{"compound": "hexagonal ThZr2B6", "space_group": "P6/mmm, no. 191", "method": "r²SCAN", "phonon-limited resistivity at 300 K along the best direction in r2SCAN [μΩ cm]": 8.11, "ratio of the highest to the lowest resistivity by direction in r2SCAN": 1.01, "phonon-limited resistivity at 77 K by Ziman's formula in r2SCAN [μΩ cm]": 0.64, "rise of the phonon-limited resistivity with temperature at 300 K in r2SCAN [% per K]": 0.487, "Drude lifetime of the electrons at 300 K [fs]": 48.5, "plasma energy in r2SCAN [eV]": 3.52}
{"compound": "ε-TiH2", "space_group": "I4/mmm, no. 139", "method": "r²SCAN", "phonon-limited resistivity at 300 K along the best direction in r2SCAN [μΩ cm]": 21.78, "ratio of the highest to the lowest resistivity by direction in r2SCAN": 1.09, "phonon-limited resistivity at 77 K by Ziman's formula in r2SCAN [μΩ cm]": 3.21, "rise of the phonon-limited resistivity with temperature at 300 K in r2SCAN [% per K]": 0.391, "Drude lifetime of the electrons at 300 K in r2SCAN [fs]": 20.0, "plasma energy in r2SCAN [eV]": 3.26}
{"compound": "tetragonal BaMg2Si2", "space_group": "I4/mmm, no. 139", "method": "r²SCAN", "phonon-limited resistivity at 300 K along the best direction in r2SCAN [μΩ cm]": 59.73, "ratio of the highest to the lowest resistivity by direction in r2SCAN": 1.33, "phonon-limited resistivity at 77 K by Ziman's formula in r2SCAN [μΩ cm]": 8.97, "rise of the phonon-limited resistivity with temperature at 300 K in r2SCAN [% per K]": 0.373, "Drude lifetime of the electrons at 300 K in r2SCAN [fs]": 19.6, "plasma energy in r2SCAN [eV]": 1.96}
{"compound": "LaB6", "space_group": "Pm-3m", "method": "r²SCAN", "phonon-limited resistivity at 300 K along the best direction in r2SCAN [μΩ cm]": 7.10, "ratio of the highest to the lowest resistivity by direction in r2SCAN": 1, "phonon-limited resistivity at 77 K by Ziman's formula in r2SCAN [μΩ cm]": 0.99, "rise of the phonon-limited resistivity with temperature at 300 K in r2SCAN [% per K]": 0.45, "Drude lifetime of the electrons at 300 K [fs]": 22.5, "plasma energy in r2SCAN [eV]": 5.54, "measured": "plasma energy = 4.2 eV (single crystal, conduction electrons, free-electron part of permittivity zero, Kramers-Kronig of reflectivity)"}
{"compound": "cubic Ca4PdCd3", "space_group": "Im-3m, no. 229", "method": "r²SCAN", "phonon-limited resistivity at 300 K along the best direction in r2SCAN [μΩ cm]": 14.87, "ratio of the highest to the lowest resistivity by direction in r2SCAN": 1, "phonon-limited resistivity at 77 K by Ziman's formula in r2SCAN [μΩ cm]": 3.25, "rise of the phonon-limited resistivity with temperature at 300 K in r2SCAN [% per K]": 0.343, "Drude lifetime of the electrons at 300 K in r2SCAN [fs]": 9.5, "plasma energy in r2SCAN [eV]": 5.87}
{"compound": "trigonal Pt2Be2Si", "space_group": "P3m1, no. 156", "method": "r²SCAN", "phonon-limited resistivity at 300 K along the best direction in r2SCAN [μΩ cm]": 14.09, "ratio of the highest to the lowest resistivity by direction in r2SCAN": 1.41, "phonon-limited resistivity at 77 K by Ziman's formula in r2SCAN [μΩ cm]": 2.67, "rise of the phonon-limited resistivity with temperature at 300 K [% per K]": 0.38, "Drude lifetime of the electrons at 300 K in r2SCAN [fs]": 6.9, "plasma energy in r2SCAN [eV]": 6.73}
{"compound": "tetragonal Ti2PdSb3", "space_group": "P-4m2, no. 115", "method": "r²SCAN", "phonon-limited resistivity at 300 K along the best direction in r2SCAN [μΩ cm]": 42.02, "ratio of the highest to the lowest resistivity by direction in r2SCAN": 7.92, "phonon-limited resistivity at 77 K by Ziman's formula in r2SCAN [μΩ cm]": 11.20, "rise of the phonon-limited resistivity with temperature at 300 K in r2SCAN [% per K]": 0.352, "Drude lifetime of the electrons at 300 K in r2SCAN [fs]": 6.6, "plasma energy in r2SCAN [eV]": 3.55}
{"compound": "hexagonal YTiB4", "space_group": "P6/mmm, no. 191", "method": "r²SCAN", "phonon-limited resistivity at 300 K along the best direction in r2SCAN [μΩ cm]": 7.20}
{"compound": "Co2NiSi6", "space_group": "P-3m1", "method": "r²SCAN", "phonon-limited resistivity at 300 K along the best direction in r2SCAN [μΩ cm]": 7.39, "ratio of the highest to the lowest resistivity by direction in r2SCAN": 1.33, "phonon-limited resistivity at 77 K by Ziman's formula in r2SCAN [μΩ cm]": 0.62, "rise of the phonon-limited resistivity with temperature at 300 K [% per K]": 0.428, "Drude lifetime of the electrons at 300 K in r2SCAN [fs]": 18.2, "plasma energy in r2SCAN [eV]": 5.77}
{"compound": "LaTiSi3", "space_group": "P63/mmc", "method": "r²SCAN", "phonon-limited resistivity at 300 K along the best direction in r2SCAN [μΩ cm]": 23.77, "ratio of the highest to the lowest resistivity by direction in r2SCAN": 1.06, "phonon-limited resistivity at 77 K by Ziman's formula in r2SCAN [μΩ cm]": 2.14, "rise of the phonon-limited resistivity with temperature at 300 K in r2SCAN [% per K]": 0.41, "Drude lifetime of the electrons at 300 K in r2SCAN [fs]": 22.7, "plasma energy in r2SCAN [eV]": 2.98}
{"compound": "tetragonal PdHg2", "space_group": "P4/mmm, no. 123", "method": "r²SCAN", "phonon-limited resistivity at 300 K along the best direction in r2SCAN [μΩ cm]": 16.04, "ratio of the highest to the lowest resistivity by direction in r2SCAN": 1.28, "phonon-limited resistivity at 77 K by Ziman's formula [μΩ cm]": 4.04, "rise of the phonon-limited resistivity with temperature at 300 K in r2SCAN [% per K]": 0.338, "Drude lifetime of the electrons at 300 K in r2SCAN [fs]": 7.8, "plasma energy in r2SCAN [eV]": 6.03}
{"compound": "rhombohedral CuGePSe", "space_group": "R3m, no. 160", "method": "r²SCAN", "phonon-limited resistivity at 300 K along the best direction in r2SCAN [μΩ cm]": 53.84}
{"compound": "rhombohedral NiCu6H2", "space_group": "R-3m, no. 166", "method": "r²SCAN", "phonon-limited resistivity at 300 K along the best direction in r2SCAN [μΩ cm]": 3.09, "ratio of the highest to the lowest resistivity by direction in r2SCAN": 1.39, "phonon-limited resistivity at 77 K by Ziman's formula in r2SCAN [μΩ cm]": 0.45, "rise of the phonon-limited resistivity with temperature at 300 K [% per K]": 0.452, "Drude lifetime of the electrons at 300 K in r2SCAN [fs]": 23.1, "plasma energy in r2SCAN [eV]": 7.87}
{"compound": "B2 MgAg", "space_group": "Pm-3m", "method": "r²SCAN", "phonon-limited resistivity at 300 K along the best direction in r2SCAN [μΩ cm]": 3.74}
{"compound": "CdI2-type PdTe2", "method": "r²SCAN", "phonon-limited resistivity at 300 K along the best direction in r2SCAN [μΩ cm]": 22.05, "ratio of the highest to the lowest resistivity by direction in r2SCAN": 1.2, "phonon-limited resistivity at 77 K by Ziman's formula in r2SCAN [μΩ cm]": 4.82, "rise of the phonon-limited resistivity with temperature at 300 K in r2SCAN [% per K]": 0.345, "Drude lifetime of the electrons at 300 K in r2SCAN [fs]": 7.3, "plasma energy in r2SCAN [eV]": 5.35, "measured": "plasma energy = 4.5 eV (in the basal plane, 10 K, infrared reflectivity)"}
{"compound": "hexagonal CaPdCd", "space_group": "P-62m, no. 189", "method": "r²SCAN", "phonon-limited resistivity at 300 K along the best direction in r2SCAN [μΩ cm]": 10.20, "ratio of the highest to the lowest resistivity by direction in r2SCAN": 1.31, "phonon-limited resistivity at 77 K by Ziman's formula in r2SCAN [μΩ cm]": 2.18, "rise of the phonon-limited resistivity with temperature at 300 K in r2SCAN [% per K]": 0.35, "Drude lifetime of the electrons at 300 K [fs]": 20.7, "plasma energy in r2SCAN [eV]": 4.62}
{"compound": "orthorhombic KHg2", "space_group": "Imma, no. 74", "method": "r²SCAN", "phonon-limited resistivity at 300 K along the best direction in r2SCAN [μΩ cm]": 48.53, "ratio of the highest to the lowest resistivity by direction in r2SCAN": 1.37, "phonon-limited resistivity at 77 K by Ziman's formula in r2SCAN [μΩ cm]": 14.13, "rise of the phonon-limited resistivity with temperature at 300 K in r2SCAN [% per K]": 0.335, "Drude lifetime of the electrons at 300 K in r2SCAN [fs]": 4.7, "plasma energy in r2SCAN [eV]": 4.28}
{"compound": "TiV4B4P3", "space_group": "P-6m2", "method": "r²SCAN", "phonon-limited resistivity at 300 K along the best direction in r2SCAN [μΩ cm]": 16.78, "ratio of the highest to the lowest resistivity by direction in r2SCAN": 1.67, "phonon-limited resistivity at 77 K by Ziman's formula in r2SCAN [μΩ cm]": 0.86, "rise of the phonon-limited resistivity with temperature at 300 K [% per K]": 0.472, "Drude lifetime of the electrons at 300 K in r2SCAN [fs]": 27.8, "plasma energy in r2SCAN [eV]": 3.01}
{"compound": "cubic MgCu2", "space_group": "Fd-3m, no. 227", "method": "r²SCAN", "phonon-limited resistivity at 300 K along the best direction in r2SCAN [μΩ cm]": 4.67, "ratio of the highest to the lowest resistivity by direction in r2SCAN": 1, "phonon-limited resistivity at 77 K by Ziman's formula in r2SCAN [μΩ cm]": 0.71, "rise of the phonon-limited resistivity with temperature at 300 K in r2SCAN [% per K]": 0.365, "Drude lifetime of the electrons at 300 K in r2SCAN [fs]": 17.5, "plasma energy in r2SCAN [eV]": 7.74}
{"compound": "orthorhombic Pd3In", "space_group": "Pmmn, no. 59", "method": "r²SCAN", "phonon-limited resistivity at 300 K along the best direction in r2SCAN [μΩ cm]": 5.39, "ratio of the highest to the lowest resistivity by direction in r2SCAN": 1.08, "phonon-limited resistivity at 77 K by Ziman's formula in r2SCAN [μΩ cm]": 1.01, "rise of the phonon-limited resistivity with temperature at 300 K in r2SCAN [% per K]": 0.351, "Drude lifetime of the electrons at 300 K in r2SCAN [fs]": 29.2, "plasma energy in r2SCAN [eV]": 5.51}
{"compound": "cubic TiAl3", "method": "r²SCAN", "phonon-limited resistivity at 300 K along the best direction in r2SCAN [μΩ cm]": 10.83, "thermal conductivity of the electrons at 300 K [W/(m K)]": 68}
{"compound": "hexagonal BaAg2", "space_group": "P6/mmm, no. 191", "method": "r²SCAN", "phonon-limited resistivity at 300 K along the best direction in r2SCAN [μΩ cm]": 12.20, "ratio of the highest to the lowest resistivity by direction in r2SCAN": 1.82, "phonon-limited resistivity at 77 K by Ziman's formula in r2SCAN [μΩ cm]": 3.23, "rise of the phonon-limited resistivity with temperature at 300 K in r2SCAN [% per K]": 0.34, "Drude lifetime of the electrons at 300 K in r2SCAN [fs]": 20.6, "plasma energy in r2SCAN [eV]": 4.07}
{"compound": "tetragonal ZrCuGa2", "space_group": "P4/mmm, no. 123", "method": "r²SCAN", "phonon-limited resistivity at 300 K along the best direction in r2SCAN [μΩ cm]": 14.27, "ratio of the highest to the lowest resistivity by direction in r2SCAN": 1.37, "phonon-limited resistivity at 77 K by Ziman's formula in r2SCAN [μΩ cm]": 3.06, "rise of the phonon-limited resistivity with temperature at 300 K in r2SCAN [% per K]": 0.355, "Drude lifetime of the electrons at 300 K in r2SCAN [fs]": 10.8, "plasma energy in r2SCAN [eV]": 5.10}
{"compound": "SrCaPd2H4", "space_group": "P4/mmm", "method": "r²SCAN", "phonon-limited resistivity at 300 K along the best direction in r2SCAN [μΩ cm]": 9.08, "ratio of the highest to the lowest resistivity by direction in r2SCAN": 1.76, "phonon-limited resistivity at 77 K by Ziman's formula in r2SCAN [μΩ cm]": 0.84, "rise of the phonon-limited resistivity with temperature at 300 K [% per K]": 0.60, "Drude lifetime of the electrons at 300 K in r2SCAN [fs]": 13.6, "plasma energy in r2SCAN [eV]": 5.82}